DFT results

Task: estimate the DFT-HSE06 result for Zr3HfO8 (#121) (+1.5% biaxial strain in the (100) plane).
Answer: reflectance at 589 nm 13.59 %, refractive index at 589 nm 2.168, extinction coefficient at 589 nm 0.000 and refractive index at 193 nm 2.949

Q: What does DFT-r2SCAN give for B2 LaMg?
A: The volume is 32 Å³/atom.
Experiment gives LaMg (Pm-3m) a volume of 31.05 Å³/atom (diffraction).

Q: What does DFT-PBEsol give for Mg4CaSr3O8 (#6)?
A: The volume is 13 Å³/atom.

Task: estimate the HSEsol+SOC result for HfPd2In (P4/mmm).
Answer: calculated band gap 0.0 eV
Experimentally, HfPd2In (Heusler, Fm-3m) has a band gap of 0 eV (a metal, no gap).